At the DFT-r2SCAN level, Hf2RuN3 (Immm) shows a lowest optical phonon at the zone centre (negative if imaginary) of -74.36 cm⁻¹.

According to r2SCAN+rVV10, rhombohedral GaCuNiLa (R3m, no. 160) (+3% [1-100] uniaxial strain) has a volume of 18.8 Å³ per atom.

At the DFT-r2SCAN level, orthorhombic AlGaN2 (Pmmn, no. 59) shows a longest distance from N to its first shell of neighbours of 2.118 Å.

At the DFT-PBEsol level, tetragonal GaCuNi2 (P4/mmm, no. 123) (under +4.5% shear between [110] and [001]) shows a computed band gap of 0.00 eV.

At the DFT-r2SCAN level, SrAgSCl (P4/nmm) (-2.4% uniaxial strain along [001]) (remark: without LO-TO splitting) shows a top optical phonon of 268 cm⁻¹.

According to r2SCAN+D3(BJ), trigonal ZrSSe (P3m1, no. 156) (at a pressure of 3 GPa) has a computed smallest direct gap of 1.371 eV.

At the DFT-PBEsol level, tetragonal Sr4Sb2O (I4mm, no. 107) shows a lowest optical phonon at the zone centre (negative if imaginary) of 67.78 cm⁻¹.

At the DFT-r2SCAN level, rhombohedral GaCuCaSr (R3m, no. 160) shows a resistivity from phonons at 300 K (in the basal plane) of 29.23 μΩ cm, a resistivity from phonons at 300 K (along c) of 36.20 μΩ cm, an electron-phonon coupling constant λ of 0.358 and an electrons' mean free path at 300 K of 6.583 nm.

According to SevenNet-0 (machine-learned potential), tetragonal PdMn2Hf3 (P4/mmm, no. 123) has a shear modulus (Hill average) of 36.13 GPa, a Young's modulus (Hill average) of 100.7 GPa, an elastic constant C11 of 221.2 GPa, an elastic constant C12 of 147.6 GPa, an elastic constant C13 of 120.5 GPa and an elastic constant C33 of 210.8 GPa.

At the DFT (LDA) level, cubic Mo2VNb (F-43m, no. 216) shows a computed band gap of 0.00 eV.

According to DFT-PBEsol, monoclinic In3Ga3P5Bi (Cm, no. 8) has an elastic Debye temperature of 289.3 K.

According to rSCAN, pyrite-type cobalt ditelluride has a density of states within about 0.4 eV of the Fermi level of 0.679 states/eV per atom.

At the DFT-r2SCAN level, Mg2Si (Fm-3m) shows a volume of 21.1 Å³ per atom. Experiment gives it a volume of 21.34 Å³/atom (diffraction).

According to DFT-r2SCAN, monoclinic AlGaS3 (Cc, no. 9) has a shortest distance from S to its first shell of neighbours of 2.185 Å and a longest distance from S to its first shell of neighbours of 2.331 Å.

At the HSEsol level, rhombohedral CuCo3Nb2 (R-3m, no. 166) (remark: doubtful: the cells may be in different spin or electronic states, so their differences needn't come from the stated change) shows a volume of 12.3 Å³ per atom.

According to WC, orthorhombic Mg3CdS3Se (Pmm2, no. 25) has a mean electron mass of 0.21 electron masses.

At the MACE-MPA-0 (machine-learned potential) level, tetragonal ZnSrCs2I2Br4 (I4/mmm, no. 139) shows an energy of formation of -1.64 eV per atom.

According to DFT-PBEsol, orthorhombic SnAlTa (Imma, no. 74) has an energy of formation of 0.07 eV per atom.

According to BLYP, YScPtPd (F-43m) has a volume of 20.5 Å³ per atom.

According to TASK, orthorhombic PtK2S2 (Immm, no. 71) ((010) plane strained biaxially by +3%) has a computed band gap of 1.82 eV.

At the DFT-r2SCAN level, tetragonal AgPt2Zr (P4/mmm, no. 123) shows a volume of 17.2 Å³ per atom.

According to r2SCAN-L, Cu8Ge (I4/mmm) has a computed band gap of 0.00 eV.

At the rVV10 level, trigonal Hf3TiSSe7 (P3m1, no. 156) shows an elastic constant C44 of 11.19 GPa and a Poisson's ratio (Hill average) of 0.239.

According to DFT-HSE06, Be3HgS2Se2 (Fmm2) has a mean electron mass of 0.30 electron masses.

At the DFT-PBEsol level, tetragonal Zn3CaO4 (P-4m2, no. 115) (remark: without LO-TO splitting) shows a top optical phonon of 544 cm⁻¹.

At the PET-OMAD-S (machine-learned potential) level, rhombohedral CuGePSe (R3m, no. 160) shows a volume of 20.1 Å³ per atom.

At the DFT-r2SCAN level, tetragonal InAu2Y3 (P4/mmm, no. 123) ((100) plane strained biaxially by +2%) (remark: without LO-TO splitting) shows a top optical phonon of 159 cm⁻¹.

At the DFT-HSE06 level, monoclinic InNaK2I4 (P2/m, no. 10) (+0.75% [010] uniaxial strain) shows a computed smallest direct gap of 3.573 eV.

At the DFT-PBEsol level, tetragonal AlSc7N8 (I4/mmm, no. 139) shows an elastic constant C44 of 174.1 GPa, a Poisson's ratio (Hill average) of 0.194, a longitudinal speed of sound in a polycrystal of 10.00 km/s, a transverse speed of sound in a polycrystal of 6.163 km/s and an elastic Debye temperature of 914.4 K.

According to DFT-r2SCAN, GeSiC (P3m1) (at 9 GPa) has a lattice constant a of 3.270 Å, a lattice constant c of 8.553 Å, a density of 4.726 g/cm³, a mean distance to the nearest neighbour of 1.932 Å, a shortest distance from Ge to its first shell of neighbours of 1.943 Å and a longest distance from Ge to its first shell of neighbours of 1.997 Å.

According to vdW-DF2, cubic AgPdTi2 (Fm-3m, no. 225) has a computed band gap of 0.00 eV.

At the MACE-MPA-0 (machine-learned potential) level, hexagonal Ti4PN2S (P-6m2, no. 187) shows an elastic constant C44 of 148.3 GPa, a Poisson's ratio (Hill average) of 0.247, a longitudinal speed of sound in a polycrystal of 8.509 km/s, a transverse speed of sound in a polycrystal of 4.933 km/s and an elastic Debye temperature of 709.0 K.